Q: What does HSE06+BSE give for CsLaSe2O8 (P-3m1, no. 164) (at the lattice parameters of CsLaS2O8) (remark: doubtful)?
A: The binding energy of the lowest direct exciton is 2.311 eV, the energy of the lowest bright exciton is 4.017 eV and the refractive index at 589 nm with excitons is 1.723.

Q: What does PBEsol give for Al4P2AsSb (R3m, no. 160) ((0001) biaxial strain, ε = +3%)?
A: The volume is 24.1 Å³ per atom.

Q: What does PET-OMat-S (machine-learned potential) give for ScPt2Sn (P63/mmc, no. 194)?
A: The formation energy is -0.93 eV per atom.

Q: What does HSE06 give for MgCdPb2N4 (I-4)?
A: The volume is 15.8 Å³ per atom.

Q: What does r2SCAN give for MgPt3O6 (Cmmm, no. 65)?
A: The bulk modulus is 211 GPa.

Q: What does PBEsol give for Al3InSi2O10 (Pnn2, no. 34)?
A: The volume is 11.6 Å³ per atom.

Q: What does PBEsol+SOC give for CsEuS2 (P63/mmc, no. 194)?
A: The density of states within about 0.2 eV of the Fermi level is 1.040 states/eV per atom, the largest spin moment on one atom is 6.160 μB and the largest orbital moment on one atom, in size is 0.853 μB.

Q: What does r2SCAN give for BeHgGe2As4 (I-42m) (remark: without LO-TO splitting)?
A: The highest zone-center phonon is 504 cm⁻¹.

Task: estimate the PBEsol result for In5AlP6 (P-4m2, no. 115).
Answer: volume 24.5 Å³ per atom

Q: What does r2SCAN give for TaNb4Mo (Cmmm, no. 65)?
A: The longest distance from Nb to its first shell of neighbours is 3.326 Å.

Task: estimate the CHGNet 0.3.0 (machine-learned potential) result for A15 V3Pt (Pm-3n) (+2.4% biaxial strain in the (001) plane).
Answer: volume 14.2 Å³ per atom
Experimentally, unstrained V3Pt (Pm-3n) has a volume of 13.89 Å³/atom (diffraction).

Task: estimate the HSE06 result for Ba2TiMnO6 (Fm-3m, no. 225) (at the lattice parameters of Ba2ZrMnO6).
Answer: computed band gap 1.83 eV

Q: What does PBEsol give for NaIr3B (P6/mmm, no. 191)?
A: The computed band gap is 0.00 eV.

Q: What does LDA give for Hf3Te2 (I4/mmm, no. 139) (+1.5% uniaxial deformation along [100])?
A: The density of states within about 0.2 eV of the Fermi level is 0.518 states/eV per atom, the energy relative to the unstrained cell is 1.443 meV/atom and the uniaxial stress, positive in tension is 1.445 GPa.

Task: estimate the HSE06 result for Cs4TlI4Cl (I4, no. 79) (-1.6% uniaxial deformation along [100]).
Answer: volume 54.0 Å³ per atom

Q: What does PBEsol give for NbMo (Imma, no. 74)?
A: The bulk modulus is 232 GPa.